According to RPBE, the (010) surface of NiAgCu4 (space group Cm) (5.5 Å film) has a work function of 4.2 eV.
According to DFT-PBE, orthorhombic HfMoSi(010) (space group Pnma, no. 62) (6.9 Å film) has a work function of 4.0 eV.
According to DFT-r2SCAN, a 2D form of orthorhombic carbon (C) (space group Fmmm, no. 69) (5 layers) has a work function of 4.3 eV. Experiment gives C (graphene monolayer on H-terminated SiC, P63/mmc) a work function of 4.79 eV (monolayer, film, frequency-modulated Kelvin probe force microscopy).
According to DFT (LDA), tellurium-I(0001) (15.9 Å film) has a work function of 4.6 eV. As measured, Te (hexagonal, P3121) has a work function of 4.95 eV.